First-principles data

Task: estimate the r2SCAN+rVV10 result for bismuth-II(1 1 1).
Answer: work function φ 4.1 eV
Experiment gives Bi (R-3m) a work function of 4.23 eV (single crystal, (111) face, two-photon photoemission).

Task: estimate the DFT-r2SCAN result for the (0 1 0) surface plane of AgSn4 intermetallic (space group Ccce).
Answer: work function φ 4.2 eV

Task: estimate the DFT-r2SCAN result for the (111) surface of A15 Mo3Pt (space group Pm-3n).
Answer: work function φ 4.3 eV

Task: estimate the DFT-r2SCAN result for the (001) surface of HfAg3 (space group P4/nmm).
Answer: work function φ 4.1 eV

Task: estimate the DFT-PBEsol result for the (11-20) surface plane of SrPd6Sn4 intermetallic (space group P-6m2).
Answer: work function φ 4.1 eV

Task: estimate the DFT-r2SCAN result for the (0 0 1) surface plane of Cu5Ag2 intermetallic (space group I4/mmm).
Answer: work function φ 4.3 eV

Q: What does DFT-r2SCAN give for the (0 0 1) surface plane of Sr3Au11 intermetallic (space group Immm)?
A: The work function φ is 3.4 eV.

Q: What does DFT-r2SCAN give for the (0 1 5) surface plane of LaMg2Ga4 intermetallic (space group Immm)?
A: The work function φ is 3.8 eV.

Q: What does DFT-r2SCAN give for the (1 0 3) surface plane of Tc2Al intermetallic (space group I4/mmm)?
A: The work function φ is 4.9 eV.

Task: estimate the DFT-r2SCAN result for the (10-10) surface plane of scandium iron antimonide (Sc6FeSb2) (space group P-62m).
Answer: work function φ 3.3 eV

Q: What does DFT-r2SCAN give for the (0001) surface plane of lithium strontium zinc silicide (Li2SrZn2Si2) (space group R-3m)?
A: The work function φ is 3.2 eV.

Task: estimate the DFT-r2SCAN result for the (101) surface of MnFe4 (space group Fmmm).
Answer: work function φ 3.7 eV

Q: What does DFT-r2SCAN give for the (1 1 0) surface plane of strontium rhodium boride (SrRh2B2) (space group Fddd)?
A: The work function φ is 4.0 eV.

Task: estimate the DFT-r2SCAN result for the (3 1 1) surface plane of hafnium copper silicide (Hf2CuSi2) (space group C2/m).
Answer: work function φ 4.0 eV

Q: What does DFT-r2SCAN give for the (110) surface of MgPd3Sn (space group C2/c)?
A: The work function φ is 4.4 eV.

Q: What does DFT-r2SCAN give for the (1 1 -3) surface plane of hafnium zirconium oxide (HfZr4O) (space group C2/c)?
A: The work function φ is 3.3 eV.